First-principles data

- monoclinic Ga4TeSe2S (#8): r2SCAN+D3(BJ) me* 0.20 m_e
- trigonal boron monoselenide (#164): SevenNet-0+D3(BJ) (machine-learned potential) (remark: doubtful: it relaxed to a cell whose proportions differ from the given one's by over 8%) lowest q = 0 optical phonon frequency ν_opt (minus sign if imaginary) 91.98 cm-1
- hexagonal ZrTa2AlC2 (#186): MACE-MPA-0 (machine-learned potential) average volume per atom 13.9 Å³/atom
- tetragonal SRO (#140), -0.5% biaxial strain in the (110) plane: HSE06 theoretical bandgap 0.00 eV [observed: unstrained SrRuO3 (Pnma): band gap 0 eV (a metal, no gap)]
- orthorhombic InGaAl3N5 (#44): PET-OMAD-S (machine-learned potential) average volume per atom 11.6 Å³/atom
- tetragonal LaRh2B2C (#139), on the lattice of LaRh2B2N: r2SCAN density of states N(E) averaged over approximately EF ± 0.2 eV 0.336 states/eV per atom
- RuRh3Pt4 (P4/mmm): HSE06 density of states N(E) averaged over approximately EF ± 0.2 eV 0.764 states/eV per atom
- tetragonal VAu (#129): MACE-MPA-0 (machine-learned potential) elastic stiffness c44 73.07 GPa, polycrystalline Poisson's ratio ν (Hill average) 0.368
- cubic Sc2CuPd (#225): LDA average volume per atom 16.4 Å³/atom
- trigonal ZrSeTe (#164): GW (G0W0@PBE) theoretical bandgap 0.00 eV
- CuTlGeS4 (I-4), on the lattice of CuInGeS4: r2SCAN (remark: without LO-TO splitting) highest Γ-point phonon frequency 384 cm-1
- cubic NiPd2Zn (#225): WC average volume per atom 13.2 Å³/atom
- rock-salt CaO (Fm-3m), +1.6% uniaxial strain along [110], other dimensions held: LDA theoretical bandgap 3.42 eV [observed: unstrained CaO (Fm-3m): band gap 7.0 eV]
- cubic Ba3InO (#221): PBEsol (remark: without LO-TO splitting) highest Γ-point phonon frequency 146 cm-1
- monoclinic barium peroxide (#12): PBEsol (remark: doubtful: it relaxed to a cell whose proportions differ from the given one's by over 8%) average volume per atom 16.3 Å³/atom [observed: BaO2 (I4/mmm): volume 16.52 Å³/atom (diffraction)]
- trigonal CsZnGaF6 (#149): r2SCAN (remark: without LO-TO splitting) highest Γ-point phonon frequency 519 cm-1
- trigonal Al2BP3 (#156), -1% biaxial strain in the (0001) plane: SevenNet-l3i5 (machine-learned potential) strain energy per atom 1.625 meV per atom, average of the two in-plane principal stresses (tension taken as positive) -1.530 GPa
- monoclinic CdHgZn2Te4 (#8): PBEsol theoretical minimum direct band gap 0.391 eV
- tetragonal Sr2TiGaN (#123): LDA density of states N(E) averaged over approximately EF ± 0.2 eV 0.840 states/eV per atom, spin polarization near the Fermi level 60.27 %, largest local magnetic moment (spin contribution) 0.793 μB
- rhombohedral LaYPS (#160): SCAN theoretical bandgap 0.00 eV
- rhombohedral HfSH2 (#160): PET-OMAD-S (machine-learned potential) formation energy per atom -0.96 eV atom⁻¹
- monoclinic MoSn3S6Se2 (#12): rev-vdW-DF2 formation energy per atom -0.40 eV atom⁻¹
- rhombohedral Ag3AuTeSe (#146), -1.6% biaxial strain in the (0001) plane: PBEsol strain energy per atom 3.528 meV per atom, average of the two in-plane principal stresses (tension taken as positive) -1.566 GPa
- monoclinic LiSeS7 (#8): HSE12 theoretical bandgap 0.00 eV